Calculated properties

We ran MACE-MPA-0 (machine-learned potential) on Co7Ir (P-6m2) and found that its cell volume per atom is 11.4 Å3/atom.

When TiAl3-type TaPd₃ (under biaxial strain of +0.5% in the (110) plane) is calculated with DFT-PBEsol, the cell volume per atom is 15.1 Å3/atom. In experiments on unstrained TaPd3 (I4/mmm), the volume is 15.01 Å³/atom (diffraction).